Calculated properties

1. La6C2BiSb [Fm-3m]: hybrid DFT (HSE06) V/N 28.1 Å³ per atom
2. InAl<sub>4</sub>As<sub>4</sub>Sb [R3m, rhombohedral], +0.5% biaxial strain parallel to (0001): MACE-MPA-0 (machine-learned potential) V/N 25.8 Å³ per atom
3. Sr<sub>2</sub>TiPtO<sub>6</sub> [Fm-3m, cubic]: rSCAN V/N 12.1 Å³ per atom
4. rutile SnO2 [P42/mnm], +1.6% uniaxial strain along [110]: rVV10 V/N 12.9 Å³ per atom [observed: unstrained SnO2 (P42/mnm): volume 11.91 Å³/atom (diffraction)]
5. NbMoMgC [P-3m1, trigonal]: MS0 V/N 15.1 Å³ per atom
6. Bi<sub>4</sub>Sc<sub>4</sub>Se<sub>8</sub>TeS<sub>3</sub> [Pm, monoclinic]: rev-vdW-DF2 V/N 26.4 Å³ per atom
7. C<sub>6</sub>H<sub>4</sub>Br<sub>2</sub>S [P2<sub>1</sub>/c, monoclinic], P = 1.5 GPa: PET-MAD-S 1.6+D3(BJ) (machine-learned potential) V/N 12.8 Å³ per atom [observed: C6H4Br2S (P21/c) at ambient pressure: volume 14.62 Å³/atom (173 K, diffraction)]
8. Ge<sub>2</sub>SnC<sub>2</sub> [C2/m, monoclinic]: DFT (r2SCAN) V/N 14.9 Å³ per atom
9. nitrogen [C222<sub>1</sub>, orthorhombic]: PBEsol+D3 V/N 18.0 Å³ per atom
10. Sr3Al [P4/mmm]: DFT (LDA) V/N 37.4 Å³ per atom
11. Ga<sub>6</sub>AlAsSb<sub>6</sub> [R3m, rhombohedral], +2% biaxial strain parallel to (0001): DFT (r2SCAN) V/N 29.0 Å³ per atom
12. carbon diselenide [P4<sub>2</sub>/mnm, tetragonal], P = 4.5 GPa: rev-vdW-DF2 V/N 22.2 Å³ per atom
13. C<sub>18</sub>H<sub>14</sub>N<sub>2</sub>O<sub>2</sub>Se<sub>2</sub> [P2<sub>1</sub>/c, monoclinic]: SevenNet-0+D3(BJ) (machine-learned potential) V/N 9.6 Å³ per atom
14. Cu<sub>2</sub>CoS<sub>3</sub> [Pmmn, orthorhombic], +1% uniaxial strain parallel to [001]: DFT (r2SCAN) V/N 17.9 Å³ per atom
15. K2VI5Br [I4mm]: hybrid DFT (HSE06) V/N 39.7 Å³ per atom
16. Cr3PtAu4 [P2/m], +2.4% uniaxial strain along [100]: DFT (r2SCAN) V/N 16.4 Å³ per atom